In experiments on unstrained BaMgC2O6 (R-3m), the refractive index is 1.519 (at 589 nm, along c, 298 K, immersion). Calculations on norsethite BaMgC₂O₆ [R3̄m] (biaxially strained by +1.5% in the (101̄0) plane) with PBE yield a lowest optical phonon at the zone centre (negative if imaginary) of -92.31 cm⁻¹, a mean electronic relative permittivity of 2.754 and a long-wavelength refractive index (mean over directions) of 1.660. Calculations on orthorhombic ordered Ge₀.₈₇₅Si₀.₁₂₅ [Pmm2] (biaxially strained by +3% in the (100) plane) with GFN1-xTB (tight binding) yield a lowest optical phonon at the zone centre (negative if imaginary) of 63.75 cm⁻¹. Calculations on trigonal Al₆PAs₂Sb₃ [P3m1] (biaxially strained by +1.5% in the (0001) plane) with PET-OMat-S (machine-learned potential) yield a lowest optical phonon at the zone centre (negative if imaginary) of 36.92 cm⁻¹. With PET-OMat-S (machine-learned potential), we obtain for orthorhombic GaBAsSb [Pmm2] a lowest optical phonon at the zone centre (negative if imaginary) of 87.20 cm⁻¹. Calculations on trigonal ordered GaP₀.₅As₀.₅ [P3m1] with PBE yield a lowest optical phonon at the zone centre (negative if imaginary) of 65.53 cm⁻¹. Calculations on monoclinic ordered Sn₀.₂₅Ge₀.₂₅Si₀.₅O₂ [P2/m] with rigid-ion Morse (force field) yield a lowest optical phonon at the zone centre (negative if imaginary) of -89.03 cm⁻¹. With r2SCAN, we obtain for trigonal KTlBr₂ [P3̄m1] a lowest optical phonon at the zone centre (negative if imaginary) of 37.13 cm⁻¹. Calculations on tetragonal ordered Sn₀.₂Si₀.₈C [I4̄m2] (at a pressure of 10 GPa) with PBEsol yield a lowest optical phonon at the zone centre (negative if imaginary) of 138.1 cm⁻¹. Calculations on β-yttrium disilicate (uniaxial strain ε = +1.5% along [010]) with r2SCAN+D3(BJ) yield a lowest optical phonon at the zone centre (negative if imaginary) of 108.5 cm⁻¹. Calculations on rhombohedral ordered Cd₀.₅Zn₀.₅Sn₀.₅Ge₀.₅O₃ [R3] with SevenNet-l3i5 (machine-learned potential) yield a lowest optical phonon at the zone centre (negative if imaginary) of 99.52 cm⁻¹. Calculations on hexagonal ordered InGa₀.₅Al₀.₅O₃ [P6̄m2] (biaxially strained by -1% in the (0001) plane) with r2SCAN yield a lowest optical phonon at the zone centre (negative if imaginary) of 90.89 cm⁻¹. With PET-OMat-S (machine-learned potential), we obtain for monoclinic ordered Zr₀.₅Ti₀.₅NiSi₂ [Pm] a lowest optical phonon at the zone centre (negative if imaginary) of 117.0 cm⁻¹. Calculations on tetragonal ordered Zr₀.₅Ti₀.₅PdSn [P4̄m2] (at a pressure of 6 GPa) with PBEsol yield a lowest optical phonon at the zone centre (negative if imaginary) of 105.8 cm⁻¹. Calculations on tetragonal palladium diarsenide [I4/mmm] ((001) in-plane biaxial strain of +2.4%, no out-of-plane cell relaxation) with PBE+D3(BJ) yield a lowest optical phonon at the zone centre (negative if imaginary) of 19.91 cm⁻¹. Calculations on corundum-type indium oxide [R3̄c] with PBEsol yield a lowest optical phonon at the zone centre (negative if imaginary) of 121.7 cm⁻¹. Calculations on TaCr2 [P63/mmc] (at 5 GPa) with PBEsol yield a lowest optical phonon at the zone centre (negative if imaginary) of 88.30 cm⁻¹. With MACE-MPA-0 (machine-learned potential), we obtain for monoclinic PtCu₅ [P2/m] a lowest optical phonon at the zone centre (negative if imaginary) of 73.14 cm⁻¹. Calculations on tetragonal RuNi [P4/mmm] (uniaxial strain ε = +1.5% along [100]) with LDA yield a lowest optical phonon at the zone centre (negative if imaginary) of 184.3 cm⁻¹. Calculations on tetragonal Li₂LuInO₄ [I4̄m2] with SevenNet-l3i5 (machine-learned potential) yield a lowest optical phonon at the zone centre (negative if imaginary) of 78.18 cm⁻¹. Calculations on trigonal Se [P3221] (+1.6% biaxial strain in the (0001) plane) with optB88-vdW yield a lowest optical phonon at the zone centre (negative if imaginary) of 111.4 cm⁻¹. With PBEsol, we obtain for trigonal Hf₂SnO₆ [P3̄m1] (at a pressure of 5 GPa) a lowest optical phonon at the zone centre (negative if imaginary) of 91.97 cm⁻¹. Calculations on Fe4Ni3 [Immm] with MEAM (force field) yield a lowest optical phonon at the zone centre (negative if imaginary) of -37.22 cm⁻¹. Calculations on defect chalcopyrite zinc gallium selenide [I4̄] ((001) in-plane biaxial strain of +2%, no out-of-plane cell relaxation) with PBEsol yield a lowest optical phonon at the zone centre (negative if imaginary) of 76.76 cm⁻¹, a mean electronic relative permittivity of 7.853 and a long-wavelength refractive index (mean over directions) of 2.802. With PBEsol, we obtain for CrWCN [P3m1] a lowest optical phonon at the zone centre (negative if imaginary) of 229.9 cm⁻¹.